GFN1-xTB (tight binding) run on ordered AlP0.5As0.5 (space group P3m1, No. 156), +0.75% isotropic strain within the (0001) plane finished: atomic volume = 21.7 Å³/atom
GGA-PBEsol run on In4PN3 (space group P-43m, No. 215) finished: atomic volume = 17.7 Å³/atom
GGA-PBE run on YSc3In3N7 (space group I4mm, No. 107) finished: atomic volume = 12.7 Å³/atom
GGA-PBE run on TaWC2 (space group R-3m, No. 166) finished: atomic volume = 10.9 Å³/atom
DFT-LDA run on copper (Cu) finished: atomic volume = 10.9 Å³/atom [observed: volume = 11.81 Å³/atom (diffraction)]
r²SCAN run on Ti4WC5 (space group R-3m) finished: atomic volume = 10.2 Å³/atom
DFT-LDA run on hexagonal-diamond germanium (space group P63/mmc, No. 194), +1% uniaxial deformation along [11-20] finished: atomic volume = 22.0 Å³/atom [observed: unstrained Ge (Fd-3m): volume = 22.64 Å³/atom (298 K, diffraction)]
GGA-PBEsol run on cesium magnesium fluoride (CsMgF3) (space group Pm-3m, No. 221), -1.5% uniaxial deformation along [111] finished: atomic volume = 14.5 Å³/atom
PBE+D3(BJ) run on ordered MoS1.5Se0.5 (space group R3m, No. 160) finished: atomic volume = 17.8 Å³/atom
DFT-LDA run on Se5Te (space group C2, No. 5), -1.5% isotropic strain within the (010) plane finished: atomic volume = 24.2 Å³/atom
DFT-LDA run on HgPBr (space group Cm, No. 8), -0.75% isotropic strain within the (001) plane finished: atomic volume = 25.2 Å³/atom
GGA-PBEsol run on Si2GeSn (space group P-4m2), -2% uniaxial strain along [001] finished: atomic volume = 23.9 Å³/atom
r²SCAN run on willemite-II silicon nitride finished: atomic volume = 9.6 Å³/atom [observed: Si3N4 (P63/m): volume = 10.40 Å³/atom (295 K, diffraction)]
GGA-PBEsol run on RuCo2NiSi8 (space group P2/m, No. 10) finished: atomic volume = 13.2 Å³/atom
GGA-PBEsol run on Zn3PSb (space group Pmm2) finished: atomic volume = 20.6 Å³/atom
GGA-PBEsol run on Ba2TiSnO6 (space group Fm-3m, No. 225) finished: atomic volume = 13.3 Å³/atom